At the r²SCANh level, ScGe2SbTe5 (space group P3m1) (+1.5% shear strain between [1-100] and [0001]) shows a calculated energy band gap of 0.70 eV. According to BLYP, RbLaIrO4 (space group I4mm) has a calculated energy band gap of 0.00 eV. According to PBEsol+U, cubic double perovskite Sr₂ZnMoO₆ (external pressure of 4.5 GPa) has a calculated energy band gap of 2.05 eV. In the lab, Sr2ZnMoO6 (I4/m) at ambient pressure shows a band gap of 2.7 eV (powder, diffuse reflectance). At the LDA level, trigonal Ag₃Bi₂SbS₆ (space group P3̄m1, trigonal) (external pressure of 3 GPa) shows a calculated energy band gap of 0.00 eV. At the optB86b-vdW level, Ru2Al9 (space group P21/c) shows a calculated energy band gap of 0.00 eV. According to HSE06, trigonal YScGaN₃ (space group P3m1, trigonal) ((0001) in-plane biaxial strain of -3%) has a calculated energy band gap of 1.78 eV. At the PBE+D3 level, Al6Ga2P7N (space group Cm) (+1.5% shear strain between [001] and [010]) shows a calculated energy band gap of 0.59 eV. At the HSE06@PBE level, cubic Rb₂SnCl₆ (space group Fm3̄m, cubic) shows a calculated energy band gap of 3.71 eV. In the lab, it shows an optical gap of 4.42 eV (powder, diffuse reflectance). According to HSE06@PBE, rhombohedral Mg₂SnGeO₆ (space group R3, rhombohedral) has a calculated energy band gap of 4.62 eV. At the r2SCAN level, orthorhombic Ni₂CuSn (space group Amm2, orthorhombic) (external pressure of 1.5 GPa) shows a calculated energy band gap of 0.00 eV. According to WC, GaPb (space group P63/mmc) has a calculated energy band gap of 0.00 eV. According to HSE06, YGaO3 (space group R-3c) has a calculated energy band gap of 5.41 eV. According to PBE, tetragonal ZrSe₂ (space group P4₂/nmc, tetragonal) has a calculated energy band gap of 0.44 eV. When ZrSe2 (1T, P-3m1) is measured, the band gap is 1.1 eV. At the GLLB-SC level, chalcopyrite CuBS₂ ((001) in-plane biaxial strain of -2.4%) shows a calculated energy band gap of 3.35 eV. When unstrained CuBS2 (I-42d) is measured, the band gap is 3.61 eV (powder, UV-Vis diffuse reflectance). At the WC level, tetragonal Ni₄MnGe₃ (space group I4/mmm, tetragonal) (remark: doubtful) shows a calculated energy band gap of 0.00 eV. At the PBEsol level, tetragonal InB₂P₂As (space group I4̄m2, tetragonal) shows a calculated energy band gap of 0.00 eV. According to HSE06@PBE, reidite (ZrSiO₄) has a calculated energy band gap of 6.30 eV. When ZrSiO4 (amorphous) is measured, the band gap is 6.0 eV. According to PBE, monoclinic Cd₃PbS₂Se₂ (space group Pm, monoclinic) has a calculated energy band gap of 0.77 eV. According to PW91, rhombohedral PtPd₄ (space group R3̄m, rhombohedral) (+2% uniaxial strain parallel to [0001]) has a calculated energy band gap of 0.00 eV. According to HSE06@PBE, rhombohedral Li₂TaNbO₆ (space group R3, rhombohedral) (external pressure of 4 GPa) has a calculated energy band gap of 5.62 eV. According to PBE, tetragonal PbHfO₂S (space group P4/mmm, tetragonal) (external pressure of 3 GPa) has a calculated energy band gap of 1.46 eV. According to HSE06@PBE, tetragonal RbLiMgF₄ (space group P4/mmm, tetragonal) (external pressure of 4 GPa) has a calculated energy band gap of 8.05 eV. According to LDA, monoclinic SnGe₃SeTe₃ (space group Cm, monoclinic) ((001) in-plane biaxial strain of -2%) has a calculated energy band gap of 0.00 eV. At the GW (G₀W₀@PBE) level, WS2 (space group P63/mmc) shows a calculated energy band gap of 1.36 eV. In experiments on it, the band gap is 1.38 eV. According to WC, a sheet of Hf2TiS3Se3 (+1% biaxial strain in its plane) has a calculated energy band gap of 0.39 eV. According to PBE, hexagonal HfZrWC (space group P6̄m2, hexagonal) has a calculated energy band gap of 0.00 eV. According to GW (G₀W₀@LDA), antifluorite Rb₂S ((001) in-plane biaxial strain of -3%) has a calculated energy band gap of 3.58 eV. At the PBEsol level, LaTiNO2 (space group I212121) shows a calculated energy band gap of 1.29 eV. At the revPBE level, rhombohedral Mn₂NiAuPb₂ (space group R3m, rhombohedral) shows a calculated energy band gap of 0.00 eV. According to rSCAN, B1 LaAs (remark: doubtful: so small a gap may close between the k-points) has a calculated energy band gap of 0.04 eV. At the r2SCAN level, LuAu (space group Pm-3m) (on the lattice of MgAu) shows a calculated energy band gap of 0.00 eV. As measured, unstrained LuAu (CsCl type, Pm-3m) has a band gap of 0 eV (a metal, no gap). According to GW (G₀W₀@PBE), wurtzite GaAs has a calculated energy band gap of 0.58 eV. Measurements on GaAs (phase not stated) find a band gap of 1.43 eV (near room temperature).